DFT results

compound & space group & system & theory & remark & result & experiment \\
\hline
Al2CdS4 & I4_1/amd & Cd-site Zn, 1 of 4 replaced & PBE0@PBE & - & theoretical largest gap near EF 4.171 eV; theoretical HOMO-LUMO gap 4.171 eV & undoped Al2CdS4 (tetragonal, I-4): band gap 4.2 eV (approximate) \\
FeNi (11-20) & P-6m2 & slab thickness = 6.2 Å & DFT (PBE) & - & work function 3.70 eV & - \\
Hf2S & P6_3/mmc & neutral S vacancy, Hf-rich limit, 24-atom supercell & DFT (PBEsol) & - & formation energy E_f 1.05 eV & - \\
TaVSe4 & P-6m2 & neutral vanadium on the Ta site, referenced to the elemental phases, 24 atoms per supercell, biaxial ε∥ = -0.8% in (0001) & PBE+D3(BJ) & - & formation energy E_f 0.33 eV & - \\
WSSe & R3m & freestanding sheet, 2 ML & PBE+D3(BJ) & - & theoretical band-gap energy 1.08 eV & WSSe (R3m): optical gap 1.77 eV (film, 1 layer, 295 K, micro-photoluminescence peak) \\
W2Se3Te & Pmn21 & sheet, 1 layer & HSE06@PBE & - & theoretical band-gap energy 1.98 eV & - \\
spinel ZnGa2O4 & Fd-3m & - & HSE06 hybrid DFT & - & theoretical largest gap near EF 4.024 eV; theoretical HOMO-LUMO gap 4.024 eV & - \\
Ga3PAs2 (10-10) & P6_3mc & slab thickness = 6.8 Å & PBE+D3 & - & ionization potential (IP) 4.91 eV & - \\
CoIrGeSi & P2_1 & neutral Ge on the Si site, calculated in a cell of 32 atoms & DFT (PBEsol) & - & mean density of states in a window of roughly ±0.4 eV centred on EF 0.444 states/eV per atom & - \\
δ-MoN & P6_3mc & N-site B (site 2 of 2), 12.5% B-doped & DFT (PBE) & - & mean density of states in a window of roughly ±0.4 eV centred on EF 0.485 states/eV per atom & - \\
MoWTe4 & - & freestanding sheet & DFT (PBE) & - & CBM depth below vacuum 3.70 eV & - \\
Al3NiRu (110) & I4mm & slab thickness = 6.5 Å & DFT (PBE) & - & work function 4.60 eV & - \\
MgO & - & (001)-oriented film, approximately 8 Å thick, with Zn on the outermost Mg sites & DFT-LDA & - & CBM depth below vacuum 3.76 eV & - \\
VMnO4 (100) & Cmmm & slab thickness = 6.3 Å & DFT (PBEsol) & - & mean nearest-neighbour distance 1.802 Å; z_max − z_min of the slab's atomic positions 5.871 Å; minimum distance between any two atoms 1.719 Å & - \\
GaInSe2 & P3m1 & Ga-site Fe (site 1 of 2), 1 of 8 replaced & r²SCAN+D3(BJ) & doubtful & substitutional energy 1.56 eV & - \\
Cd3Zn2S4Te & I-4m2 & - & r2SCAN meta-GGA & - & cell volume per atom 24.6 Å^3/atom & - \\
GaScInN3 & Cm & - & DFT (PBEsol) & - & cell volume per atom 13.7 Å^3/atom & - \\
CuO & P4_2/mmc & - & PET-OMat-S (machine-learned potential) & - & cell volume per atom 11.1 Å^3/atom & CuO (C2/c): volume 10.11 Å³/atom (diffraction) \\
hexagonal diamond Si & P63/mmc & (0001) surface, 9.5 Å film, hydrogen-capped & DFT (PBE) & - & CBM depth below vacuum 3.74 eV & - \\
alpha-PbO2-type GeO2 (001) & - & slab thickness = 9.7 Å & DFT (PBEsol) & - & theoretical band-gap energy 2.17 eV & bulk GeO2 (rutile, P42/mnm): band gap 4.68 eV (10 K, optical absorption) \\
Y2Ni2Ge & Immm & (100) surface, 8.2 Å film & r²SCAN+rVV10 & - & work function 3.55 eV & - \\
SrSnS3 & Pnma & (010) surface, 5.8 Å film & DFT-LDA & - & theoretical minimum direct band gap 1.412 eV & - \\
WNbS3Te & P3m1 & neutral W vacancy, biaxially strained by +0.8% in the (0001) plane (ordered-cell indices), supercell of 24 atoms, chemical potentials of the pure elements & PET-OMAD-S (machine-learned potential) & doubtful: it includes the strain energy of another functional's geometry & formation energy E_f 3.23 eV & - \\
dhcp Cu (0001) & - & slab thickness = 6.2 Å & CHGNet 0.3.0 (machine-learned potential) & - & surface energy per unit area 0.87 J/m² & Cu (Fm-3m): mean surface energy 1.75 J/m² (in ultra high vacuum or helium) \\